Computed values

r2SCAN predicts that NaBO2 in R-3c has a mean atomic volume of 10.7 Å^3/atom. Experiment gives it a volume of 11.08 Å³/atom (diffraction).

r2SCAN predicts that LuInO3 (lutetium indium oxide) in R-3, #148 has a mean atomic volume of 13.2 Å^3/atom.

r2SCAN+rVV10 predicts that Al2Ge2S7 in Imm2, #44 has a mean atomic volume of 22.0 Å^3/atom.

r2SCAN gives CsCl-type RuSi in Pm-3m, #221 a mean atomic volume of 12.4 Å^3/atom.

HSE06 gives CaV2O6 in I4/mmm a mean atomic volume of 14.1 Å^3/atom.

r2SCAN gives SnGe3Si4 in I-42m, #121 a mean atomic volume of 22.7 Å^3/atom.

r2SCAN predicts that TmS in P63/mmc has a mean atomic volume of 20.0 Å^3/atom.

r2SCAN gives TmTa4B10 (thulium tantalum boride) in Cmmm, #65 a mean atomic volume of 9.4 Å^3/atom.

r2SCAN gives K3Nb3O12B2 in P31m, #157 a mean atomic volume of 13.3 Å^3/atom. Measurements on it find a volume of 13.16 Å³/atom (diffraction).

r2SCANh gives AcPSe3 in P2_1/m, #11 a mean atomic volume of 26.5 Å^3/atom.

r2SCAN gives CsCl-type PbLi a mean atomic volume of 22.2 Å^3/atom. Measurements on it find a volume of 21.84 Å³/atom (diffraction).

r2SCAN+rVV10 predicts that Sb2Te2Se in P-3m1, #164 has a mean atomic volume of 31.4 Å^3/atom. When Sb2Te2Se (R-3m) is measured, the volume is 30.32 Å³/atom (302 K, diffraction).

r2SCAN gives Er2MoO6 (erbium molybdenum oxide) in P2/c, #13 a mean atomic volume of 12.0 Å^3/atom. In the lab, Er2MoO6 (C2/c) shows a volume of 12.58 Å³/atom (diffraction).

r2SCAN predicts that Ti3Nb2Al intermetallic in P-3m1, #164 has a mean atomic volume of 17.1 Å^3/atom.

r2SCAN predicts that ScAg8As in Cmcm has a mean atomic volume of 17.8 Å^3/atom.

r2SCAN predicts that Mn8Cd4Se3S9 in P-4m2, #115 has a mean atomic volume of 23.4 Å^3/atom.

r2SCAN+rVV10 gives NaSbTe2 in R-3m, #166 a mean atomic volume of 31.0 Å^3/atom.

PBEsol predicts that Ti3CdN (titanium cadmium nitride) in Pm-3m, #221 has a mean atomic volume of 14.1 Å^3/atom.

r2SCAN predicts that HfIr3H (hafnium iridium hydride) in P4mm, #99 has a mean atomic volume of 12.7 Å^3/atom.

r2SCAN gives ScSiO2N in P6_3cm, #185 a mean atomic volume of 9.7 Å^3/atom.

r2SCAN gives VPd2 intermetallic in Immm, #71 a mean atomic volume of 14.4 Å^3/atom. In experiments on it, the volume is 14.18 Å³/atom (diffraction).

r2SCAN+rVV10 gives TlPbF3 (thallium lead fluoride) in Pm-3m, #221 a mean atomic volume of 21.4 Å^3/atom.

r2SCAN+U predicts that Ag3CuO6 (silver copper oxide) in P1, #1 has a mean atomic volume of 11.9 Å^3/atom.

r2SCAN predicts that WRbSbO6 in Ima2, #46 has a mean atomic volume of 15.2 Å^3/atom.